Calculated properties

Calculations on half-Heusler PdSnTi with r²SCAN yield a volume of 19.6 Å³/atom. Calculations on Co4Fe5Ge (R-3m) with r²SCAN yield a volume of 11.4 Å³/atom. Calculations on H4Li2Mn (Cmmm) with r²SCAN yield a volume of 9.7 Å³/atom. Calculations on DyNi4Th (Pmmm) with r²SCAN yield a volume of 17.5 Å³/atom. Calculations on Ag2MnO4Zn (P2/c) with r2SCAN+U yield a volume of 12.0 Å³/atom. With HSE06+D3, we obtain for CuTaS3 (Pnma) a volume of 18.7 Å³/atom. Measurements on CuTaS3 (Pnma) find a volume of 19.80 Å³/atom (diffraction). With r²SCAN, we obtain for cerium mononitride (Fm-3m) a volume of 16.4 Å³/atom. Experimentally, it has a volume of 15.73 Å³/atom (diffraction). Calculations on FeGeNb (P-62m) with r²SCAN yield a volume of 14.7 Å³/atom. With r2SCAN+U, we obtain for Co(NO3)2·2H2O (P21/c) a volume of 9.8 Å³/atom. Calculations on H5K2Ni (P4/mmm) with r²SCAN yield a volume of 14.3 Å³/atom. With HSE, we obtain for Ca2Mn3O8 (C2/m) a volume of 11.4 Å³/atom. When it is measured, the volume is 11.53 Å³/atom (diffraction). With r²SCAN, we obtain for Fe3Ni2 (P4/mmm) a volume of 11.3 Å³/atom. Calculations on aluminum nitride with r²SCAN yield a volume of 10.4 Å³/atom. In experiments on AlN (P63mc), the volume is 10.43 Å³/atom (diffraction). With OFR2, we obtain for Co3FeGa4 (Im-3m) a volume of 11.4 Å³/atom. Calculations on CaCu2O4 (I41/a) with r²SCAN yield a volume of 10.9 Å³/atom. Calculations on Ti5SnSb2 (I4/mcm) with r²SCAN yield a volume of 18.7 Å³/atom.